r2SCAN meta-GGA gives WMoGe4 in Cmmm a V/N of 15.0 A^3/atom.
DFT (PBEsol) gives Ba2SrLaRuZnO8 in Amm2 a V/N of 14.5 A^3/atom.
DFT (PBEsol) predicts that HfSn2SiO8 in No. 71 has a V/N of 11.2 A^3/atom.
DFT (PBEsol) gives CsKTl2Se4 in No. 97 a V/N of 31.1 A^3/atom.
r2SCAN meta-GGA gives Ca2Ti2SnO8 in No. 12 a V/N of 13.0 A^3/atom.
r2SCAN meta-GGA predicts that Hf2Ni2Au in No. 127 has a V/N of 15.7 A^3/atom.
r2SCAN meta-GGA gives HfTiInN in No. 164 a V/N of 15.6 A^3/atom.
DFT (PBEsol) gives Cr3Pd in No. 223 a V/N of 12.1 A^3/atom.
DFT (PBEsol) gives ZrTiTa3Si4 in No. 4 a V/N of 15.8 A^3/atom.
HSE06 hybrid DFT gives Cu4Cd2Si2Te5S3 in No. 1 a V/N of 24.7 A^3/atom.
DFT (PBEsol) gives K2CdSnS4 in I-42m a V/N of 24.8 A^3/atom.
HSE06+D3 gives B2S2O9 in No. 5 a V/N of 10.8 A^3/atom.
PET-OMat-S (machine-learned potential) predicts that CsLiCdTe2 in No. 119 has a V/N of 35.3 A^3/atom.
DFT (PBEsol) predicts that V2Fe5Pt in No. 21 (remark: doubtful) has a V/N of 11.8 A^3/atom.
SCAN+rVV10 predicts that iron monoboride (FeB) in No. 187 has a V/N of 7.9 A^3/atom. In the lab, FeB (Pnma) shows a volume of 8.23 Å³/atom (300 K, diffraction).
DFT (PBEsol) gives K2ZrCl4Br2 in I4/m a V/N of 29.3 A^3/atom.
PET-OMat-S (machine-learned potential) gives LaCoGe2 in No. 63 a V/N of 19.5 A^3/atom.
r2SCAN+D3(BJ) gives YAuO2 in No. 166 a V/N of 16.3 A^3/atom.
PET-OMat-S+D3(BJ) (machine-learned potential) gives BiSbSTe2 in No. 8 a V/N of 29.9 A^3/atom.
PET-OMAD-S (machine-learned potential) predicts that Zr2Si in P-62m has a V/N of 19.2 A^3/atom. As measured, Zr2Si (I4/mcm) has a volume of 19.29 Å³/atom (diffraction).
DFT (PBEsol) predicts that Sc4SbAs3O12 in No. 160 has a V/N of 14.4 A^3/atom.
r2SCAN meta-GGA gives Rb2AgNiF6 in Fm-3m a V/N of 14.9 A^3/atom.
r2SCAN meta-GGA gives Ca2RhGeSn in No. 12 a V/N of 23.5 A^3/atom.
PET-OMat-S (machine-learned potential) gives ZrMoSi in No. 62 a V/N of 17.0 A^3/atom.